First-principles data

When CeEu₂TaO₆ (space group No. 14) is calculated with r2SCAN+U shifted to the HSE06 gap, the refractive index in the long-wavelength limit is 2.26, the high-frequency dielectric constant is 5.13, the optical constant n at 589 nm is 2.65, the long-wavelength birefringence is 0.039, the double refraction for 589 nm light is 0.115 and the threshold energy for direct absorption of 1 per micrometer is 2.21 eV.
We ran r2SCAN+rVV10 shifted to the HSE06 gap on Ca2SnSe4 (space group Pnma) and found that its refractive index in the long-wavelength limit is 2.30, its high-frequency dielectric constant is 5.29, its optical constant n at 589 nm is 2.46, its long-wavelength birefringence is 0.123, its double refraction for 589 nm light is 0.164 and its threshold energy for direct absorption of 1 per micrometer is 2.71 eV.
We ran r2SCAN shifted to the HSE06 gap on Zn₂SiO₄ (space group No. 61) and found that its refractive index in the long-wavelength limit is 1.73, its high-frequency dielectric constant is 2.99, its optical constant n at 589 nm is 1.75, its long-wavelength birefringence is 0.016, its double refraction for 589 nm light is 0.017 and its Abbe value is 51. In experiments on Zn2SiO4 (rhombohedral, R-3), the size of the birefringence is 0.02. In experiments on Zn2SiO4 (willemite, R-3), the refractive index is 1.691 (at 589 nm).
When CoTaTe₂ (space group No. 156) is calculated with r2SCAN+rVV10 shifted to the HSE06 gap, the refractive index in the long-wavelength limit is 3.97, the high-frequency dielectric constant is 15.8, the optical constant n at 589 nm is 3.87, the long-wavelength birefringence is 0.619, the double refraction for 589 nm light is 0.858 and the threshold energy for direct absorption of 1 per micrometer is 1.13 eV.
We ran r2SCAN shifted to the HSE06 gap on SrZnO₂ (space group No. 62) and found that its refractive index in the long-wavelength limit is 1.90, its high-frequency dielectric constant is 3.60, its optical constant n at 589 nm is 1.94, its long-wavelength birefringence is 0.040, its double refraction for 589 nm light is 0.043 and its Abbe value is 31.
We ran r2SCAN shifted to the HSE06 gap on MgTa2Co3Sb3 (space group Cc) and found that its refractive index in the long-wavelength limit is 4.04, its high-frequency dielectric constant is 16.3, its optical constant n at 589 nm is 5.46, its long-wavelength birefringence is 0.018, its double refraction for 589 nm light is 0.138 and its threshold energy for direct absorption of 1 per micrometer is 1.78 eV.
When Li₂AtBr (space group No. 156) is calculated with r2SCAN shifted to the HSE06 gap + SOC, the refractive index in the long-wavelength limit is 1.84, the high-frequency dielectric constant is 3.38, the optical constant n at 589 nm is 1.89, the long-wavelength birefringence is 0.006, the double refraction for 589 nm light is 0.005 and the Abbe value is 21.
We ran r2SCAN+rVV10 shifted to the HSE06 gap on RbKHgCl₄ (space group No. 11) and found that its refractive index in the long-wavelength limit is 1.70, its high-frequency dielectric constant is 2.87, its optical constant n at 589 nm is 1.73, its long-wavelength birefringence is 0.035, its double refraction for 589 nm light is 0.034 and its Abbe value is 27.
When CeMn₂I₈ (space group No. 12) is calculated with r2SCAN+U+rVV10 shifted to the HSE06 gap, the refractive index in the long-wavelength limit is 2.09, the high-frequency dielectric constant is 4.36, the optical constant n at 589 nm is 2.35, the long-wavelength birefringence is 0.154, the double refraction for 589 nm light is 0.373 and the threshold energy for direct absorption of 1 per micrometer is 1.80 eV.
We ran r2SCAN+rVV10 shifted to the HSE06 gap on BaAsSe₃ (space group No. 14) and found that its refractive index in the long-wavelength limit is 2.57, its high-frequency dielectric constant is 6.62, its optical constant n at 589 nm is 2.89, its long-wavelength birefringence is 0.093, its double refraction for 589 nm light is 0.085 and its threshold energy for direct absorption of 1 per micrometer is 2.56 eV.
When ordered Sr₁.₅Ca₀.₅Bi (space group No. 72) is calculated with r2SCAN+rVV10 shifted to the HSE06 gap, the refractive index in the long-wavelength limit is 3.51, the high-frequency dielectric constant is 12.3, the optical constant n at 589 nm is 3.02, the long-wavelength birefringence is 0.165, the double refraction for 589 nm light is 0.154 and the threshold energy for direct absorption of 1 per micrometer is 0.85 eV.
When Ba₂P₃ (space group No. 14) is calculated with r2SCAN+rVV10 shifted to the HSE06 gap, the refractive index in the long-wavelength limit is 3.02, the high-frequency dielectric constant is 9.13, the optical constant n at 589 nm is 3.81, the long-wavelength birefringence is 0.186, the double refraction for 589 nm light is 0.604 and the threshold energy for direct absorption of 1 per micrometer is 1.72 eV.
When C₄H₇N₃O₄S (space group No. 14) is calculated with r2SCAN+rVV10 shifted to the HSE06 gap, the refractive index in the long-wavelength limit is 1.71, the high-frequency dielectric constant is 2.93, the optical constant n at 589 nm is 1.75, the long-wavelength birefringence is 0.148, the double refraction for 589 nm light is 0.160 and the Abbe value is 27.
We ran r2SCAN shifted to the HSE06 gap + SOC on Rb₃Ca₂PbBr₉ (space group No. 164) and found that its refractive index in the long-wavelength limit is 1.79, its high-frequency dielectric constant is 3.19, its optical constant n at 589 nm is 1.84, its long-wavelength birefringence is 0.002, its double refraction for 589 nm light is 0.002 and its Abbe value is 21.
When CaLaTi₂O₆ (space group No. 7) is calculated with r2SCAN+U shifted to the HSE06 gap, the refractive index in the long-wavelength limit is 2.66, the high-frequency dielectric constant is 7.09, the optical constant n at 589 nm is 1.16, the long-wavelength birefringence is 0.236, the double refraction for 589 nm light is 0.887 and the threshold energy for direct absorption of 1 per micrometer is 1.31 eV.
We ran r2SCAN+rVV10 shifted to the HSE06 gap on Ca3CeTh2P6 (space group C2/m) and found that its refractive index in the long-wavelength limit is 3.45, its high-frequency dielectric constant is 11.9, its optical constant n at 589 nm is 3.12, its long-wavelength birefringence is 0.270, its double refraction for 589 nm light is 0.060 and its threshold energy for direct absorption of 1 per micrometer is 1.41 eV.
When wurtzite BN is calculated with r2SCAN shifted to the HSE06 gap, the refractive index in the long-wavelength limit is 2.05, the high-frequency dielectric constant is 4.21, the optical constant n at 589 nm is 2.07, the long-wavelength birefringence is 0.031, the double refraction for 589 nm light is 0.032 and the Abbe value is 92. Experiment gives BN (F-43m) an electronic permittivity of 4.5. Experiment gives BN (hexagonal layered (hBN), P63/mmc) a size of the birefringence of 0.9 (single crystal, at 250 nm, optically negative, imaging spectroscopic ellipsometry). Experiment gives BN (zinc blende, F-43m) a refractive index of 2.1 (300 K, infrared).
We ran r2SCAN+rVV10 shifted to the HSE06 gap on SrZnAsBr (space group No. 166) and found that its refractive index in the long-wavelength limit is 2.55, its high-frequency dielectric constant is 6.49, its optical constant n at 589 nm is 3.01, its long-wavelength birefringence is 0.183, its double refraction for 589 nm light is 0.593 and its threshold energy for direct absorption of 1 per micrometer is 2.12 eV.
When RbTbIn₂I₆ (space group No. 146) is calculated with r2SCAN+rVV10 shifted to the HSE06 gap, the refractive index in the long-wavelength limit is 2.12, the high-frequency dielectric constant is 4.51, the optical constant n at 589 nm is 2.27, the long-wavelength birefringence is 0.052, the double refraction for 589 nm light is 0.079 and the Abbe value is 9.5.
We ran r2SCAN shifted to the HSE06 gap on Rb2Bi(IO3)5 (space group Aem2) and found that its refractive index in the long-wavelength limit is 1.98, its high-frequency dielectric constant is 3.90, its optical constant n at 589 nm is 2.03, its long-wavelength birefringence is 0.044, its double refraction for 589 nm light is 0.049 and its Abbe value is 23.
When KMnRuO₆ (space group No. 149) is calculated with r2SCAN shifted to the HSE06 gap, the refractive index in the long-wavelength limit is 2.64, the high-frequency dielectric constant is 6.98, the optical constant n at 589 nm is 3.75, the long-wavelength birefringence is 0.636, the double refraction for 589 nm light is 2.195 and the threshold energy for direct absorption of 1 per micrometer is 1.81 eV.
We ran r2SCAN+rVV10 shifted to the HSE06 gap on Tl₃Ca₂TaS₆ (space group No. 12) and found that its refractive index in the long-wavelength limit is 2.92, its high-frequency dielectric constant is 8.50, its optical constant n at 589 nm is 3.68, its long-wavelength birefringence is 0.447, its double refraction for 589 nm light is 1.194 and its threshold energy for direct absorption of 1 per micrometer is 1.61 eV.
We ran r2SCAN shifted to the HSE06 gap on SrSiF (space group R-3m) and found that its refractive index in the long-wavelength limit is 2.83, its high-frequency dielectric constant is 8.03, its optical constant n at 589 nm is 3.40, its long-wavelength birefringence is 0.375, its double refraction for 589 nm light is 0.309 and its threshold energy for direct absorption of 1 per micrometer is 1.76 eV.
We ran r2SCAN+U shifted to the HSE06 gap on Tl3Ni2PaO6 (space group C2/m) and found that its refractive index in the long-wavelength limit is 2.87, its high-frequency dielectric constant is 8.22, its optical constant n at 589 nm is 3.66, its long-wavelength birefringence is 0.332, its double refraction for 589 nm light is 1.025 and its threshold energy for direct absorption of 1 per micrometer is 1.77 eV.